Calculated properties

Within PBE, ordered Cd0.2Zn0.8S (I-4m2) is found to have a ΘD (elastic) of 313.8 K. Within PBEsol, PtNi2 (I4/mmm) is found to have a volume of 12.1 A^3/atom. Within HSE06, ScGaO3 (R3c) is found to have a calculated min. direct gap of 5.260 eV. Within PBE, NbWO4 (Cmmm) (+3% (001) biaxial strain) is found to have a volume of 12.1 A^3/atom. Ba2SnTiO6 (P4mm) was studied in rSCAN, where its calculated band-gap energy equals 2.75 eV. TiWAl2 (I4/mmm) was studied in EAM (force field) (remark: without LO-TO splitting), where its top zone-centre optical mode equals 282 1/cm. Within vdW-DF-cx, Co3In2 (P-3m1) (remark: not the ground state) is found to have an electron spin polarization in an energy window around EF of -48.56 % and a largest local spin magnetic moment μ_spin of 1.730 μB. Within HSE06, a freestanding sheet of GeSe (uniaxially strained by +3% along a shortest lattice vector) (remark: doubtful: the k-points may have missed a band edge, or a crossing of bands) is found to have a calculated min. direct gap of 1.369 eV. In the lab, CsCl (Pm-3m) shows a highest zone-centre phonon of 101 cm⁻¹ (film, far-infrared transmission). Within PBEsol, rock-salt CsCl (Fm-3m) (remark: without LO-TO splitting) is found to have a top zone-centre optical mode of 98 1/cm. Within PBE, tetragonal BaTiO3 (P4mm) (-4.5% axial strain along [001] at fixed cross-section) is found to have a mean nearest-neighbour distance of 2.102 Å and a longest O–neighbour distance in the first coordination sphere of 2.002 Å. Within PBEsol, WSiC2 (P63mc) (-2% (0001) biaxial strain) is found to have a volume of 11.2 A^3/atom. SnGe7 (P-43m) was studied in GFN1-xTB (tight binding), where its volume equals 25.2 A^3/atom.